Calculated properties

Calculations on Tl6AlGaPtO8 (space group F-43m) with r²SCAN yield an energy of formation of -1.3 eV per atom. Calculations on weberite-type La3NbO7 (space group Pnma) (+2.4% biaxial strain in the (100) plane, other dimensions held) with evGW0@r2SCAN yield a theoretical smallest direct gap of 5.075 eV. Calculations on the yttrium scandium indium nitride YSc2InN4 (space group Pmmm) with PET-OMat-S (machine-learned potential) yield a lowest optical phonon at the zone centre (negative if imaginary) of 111.9 cm⁻¹. With HSE06, we obtain for the francium potassium manganese fluoride FrKMnF5 (space group Pmmm) (+1.8% shear strain between [001] and [100]) a largest spin moment on one atom of 3.462 μB, an energy relative to the unstrained cell of 0.272 meV/atom and a shear stress of 0.221 GPa. With HSE06, we obtain for the calcium phosphide Ca5P8 (space group C2/m) a lattice constant a of 6.915 Å, a lattice constant b of 11.89 Å, a lattice constant c of 7.490 Å, a density of 2.544 g/cm³, a mean distance to the nearest neighbour of 2.445 Å and a β of the conventional cell of 108.2 °. Experiment gives Ca5P8 (C2/m) a = 6.899, b = 11.883 Å (experimental cell quoted from ICSD 74854, on the paper's own axes). With r²SCAN, we obtain for CaCo2AsP (space group I4mm) a theoretical band gap of 0.0 eV. Calculations on the Ta-Ir-Co compound TaIrCo4 (space group F-43m) with HSE06 (remark: doubtful: the run may have ended in a false, metastable or unconverged electronic or spin state) yield a net moment of 1.3 μB per atom. Calculations on ordered Mg0.5Zn0.5SnAs2 (space group C2) with r²SCAN yield a theoretical band gap of 0.6 eV. With PBEsol, we obtain for TiSiC2 (space group P6_3mc) a density of 3.583 g/cm³, a mean distance to the nearest neighbour of 1.929 Å, a lattice constant a of 3.170 Å, a lattice constant c of 10.65 Å and a mean distance from the Ti site to its 4 nearest neighbours of 2.010 Å. With PET-OMat-S (machine-learned potential), we obtain for Pt2NiAgCo8 (space group P2/m) (-1% uniaxial strain along [010]) a volume of 12 Å³ per atom. With r²SCAN, we obtain for the Co-Ag-Al compound Co4Ag3Al (space group Cm) a density of states within about 0.2 eV of the Fermi level of 0.553 states/eV per atom, a spin polarisation near the Fermi level of -46.60 % and a largest spin moment on one atom of 1.932 μB. Calculations on the praseodymium cobalt carbide PrCoC2 (space group Cc) with SevenNet-l3i5 (machine-learned potential) yield an energy of formation of -0.3 eV per atom.